Calculated properties

When Ti$_2$AlN MAX phase is calculated with r2SCAN0, the cell volume per atom is 12.8 Å3/atom.

In experiments on Rh (Fm-3m), the volume is 13.75 Å³/atom (diffraction). We ran revPBE on rhodium metal and found that its cell volume per atom is 14.2 Å3/atom.